With SCAN+rVV10, we obtain for ordered Al2STe0.5Se1.5 [P1] a formation energy of -1.0 eV per atom.
With DFT (r2SCAN), we obtain for Al2Ga3InN6 [P3m1] a calculated band gap of 1.5 eV.
With vdW-DF-cx, we obtain for Al3PtRhRu [Amm2] a calculated band gap of 0.0 eV.
With DFT-PBEsol, we obtain for IrTa2 [I4/mcm] a phonon-limited resistivity at 300 K of 70 μΩ cm.
With PET-OMat-S (machine-learned potential), we obtain for Pb6SSe5 [C2/m] (-0.5% biaxial strain in the (100) plane) a lowest optical phonon at the zone centre (negative if imaginary) of 15.44 cm⁻¹.
With r²SCAN-L, we obtain for HgI6RhTl [P312] a volume of 40 Å³ per atom.
With DFT-PBEsol, we obtain for PRuSe [P2_1/c] (at 6 GPa) a volume of 16 Å³ per atom.
Calculations on β-brass (CuZn) with SOGGA yield a volume of 12 Å³ per atom. Experimentally, it has a volume of 12.77 Å³/atom (diffraction).
Calculations on B2Al4N5As [P3m1] with PET-OMAD-S (machine-learned potential) (remark: doubtful: the cell is unstable against strain in DFT) yield an elastic constant C11 of 293.1 GPa, an elastic constant C12 of 141.6 GPa, an elastic constant C13 of -0.67 GPa, an elastic constant C33 of -2.78 GPa and an elastic constant C44 of -4.54 GPa.
With DFT-PBEsol, we obtain for C2V2W [R3m] a lowest optical phonon at the zone centre (negative if imaginary) of 123.7 cm⁻¹, a resistivity from phonons at 300 K (in the basal plane) of 31.89 μΩ cm, a resistivity from phonons at 300 K (along c) of 22.62 μΩ cm, an electron-phonon coupling constant λ of 0.767 and an electrons' mean free path at 300 K of 2.861 nm.
Calculations on La2Cu2GeSn [P-6m2] with SevenNet-l3i5 (machine-learned potential) (remark: without LO-TO splitting) yield a highest zone-center phonon of 195 cm⁻¹.
With hybrid DFT (HSE06), we obtain for IrP2RhS2 [P2_1] a calculated band gap of 2.5 eV.
With hybrid DFT (HSE06), we obtain for CdMgSe3Zn [R3m] (remark: without LO-TO splitting) a highest zone-center phonon of 294 cm⁻¹.
Calculations on PtS6Sn2 [C2/m] with rVV10 (remark: doubtful) yield an electron effective mass of 0.44 electron masses.
Calculations on BaGa4Pt3 [P4/mmm] with hybrid DFT (HSE06) yield a bulk modulus of 85 GPa.
Calculations on O2Si [P6_322] (+2.25% shear strain between [11-20] and [1-100]) with DFT-PBEsol (remark: without LO-TO splitting) yield a highest zone-center phonon of 1242 cm⁻¹. As measured, unstrained O2Si (rutile (stishovite), P42/mnm) has a highest zone-centre phonon of 967 cm⁻¹ (Raman scattering).